Calculated properties

r2SCANh run on NaNbO3 (R-3c) finished: static dielectric constant = 14.0 [measured: NaNbO3 (perovskite, Pbcm): static permittivity = 350]
r²SCAN run on La3Ti2Ge4N11 (P4) finished: net magnetic moment μ = 0.00 μ_B/atom
r2SCAN+rVV10, without spin-orbit coupling, at 300 K run on Ge3W4S11 (P-3) finished: DOS effective mass of electrons mde = 2.87 m_0, DOS effective mass md* for holes = 3.37 m_0
r²SCAN run on NbFeRuAl (P4/nmm) finished: volume = 13.7 Å^3/atom
the Bethe-Salpeter equation for an X-ray absorption spectrum (on r2SCAN's bands) run on nitrogen(III) fluoride (NF3) (P6_3mc) finished: σ_abs at the first N K-edge XAS peak (BSE) = 25.54 Mb
HSE run on Cu2WO4 (P-1) finished: calculated direct band gap = 2.35 eV [measured: Cu2WO4 (P1): band gap = 1.97 eV (powder, diffuse reflectance)]
r²SCAN run on actinium(III) oxide (Ac2O3) (Cmcm), temperature: 300 finished: c-axis phonon thermal conductivity κph at T = 300 K (Boltzmann transport equation, r²SCAN meta-GGA) = 1.92 W m-1 K-1
r2SCAN+U run on ferrosoferric oxide (Fe3O4) (Imma) finished: saturation magnetisation μ_0M_s = 0.62 T [measured: Fe3O4 (spinel, Fd-3m): saturation magnetisation = 0.6 T (298 K)]
r²SCAN run on Li5AgIn4Al2Te12 (C2) finished: ΔEf = -0.74 eV/atom
r²SCAN run on pyrochlore-type nickel trifluoride finished: negative of the ratio of the real to the imaginary part of the permittivity at 555 nm = 0.00, 555 nm reflectivity = 9 %
HSE run on ZrNbO3N (P2_1) finished: calculated direct band gap = 3.93 eV, calculated E_gap with SO coupling = 3.76 eV, density = 6.08 g/cm^3, E_compound − E_competing phases = 58 meV atom⁻¹
HSE run on HgAl2Ge2O6 (P-31m) finished: net magnetic moment μ = 0.00 μ_B/atom
r²SCAN run on Cu2In3Sn (Fmm2) finished: ΔEf = 0.01 eV/atom
r²SCAN run on Lu2PtB3C3Bi (R3) finished: ΔEf = -0.49 eV/atom
r²SCAN run on Ba2Sr3P3H (C2/m), (13-1) surface finished: surface energy γ = 0.58 J m⁻²
HSEsol run on Ga2As2H2ICl (P3m1) finished: net magnetic moment μ = 0.00 μ_B/atom